Computed values

Within r2SCAN, BaSb₂ [I4/mmm] is found to have a volume per atom of 38.0 A^3/atom. Measurements on BaSb2 (P21/m) find a volume of 34.73 Å³/atom (293 K, diffraction).
Ar₂CrF₁₀ [R-3m] was studied in r2SCAN+rVV10, where its volume per atom equals 16.4 A^3/atom.
Within r2SCAN, Na₂NiF₄ [Pbam] is found to have a volume per atom of 11.7 A^3/atom.
LiCaCuSiS4 [Pc] was studied in r2SCAN, where its volume per atom equals 20.3 A^3/atom.
HfSn₂S₄ [Pnma] was studied in r2SCAN+rVV10, where its volume per atom equals 23.7 A^3/atom.
BaC2O5 [C2/c] was studied in HSE06, where its volume per atom equals 17.5 A^3/atom.
Within r2SCAN, MgCdZn₂P₄ [P2₁] is found to have a volume per atom of 18.9 A^3/atom.
Within HSE06, Li₂CuVO₄ [Pmn2₁] is found to have a volume per atom of 11.0 A^3/atom.
Zn₂P₂Se₆ [R-3] was studied in r2SCAN+rVV10, where its volume per atom equals 22.8 A^3/atom.
Within r2SCAN, Tl₂AgAl₃Si₃O₁₂ [Cc] is found to have a volume per atom of 17.7 A^3/atom.
Within r2SCAN+U, Pb₂TiVO₆ [P4mm] is found to have a volume per atom of 13.5 A^3/atom.
Within r2SCAN+U, FeTaO₄ [P2₁/c] is found to have a volume per atom of 11.2 A^3/atom.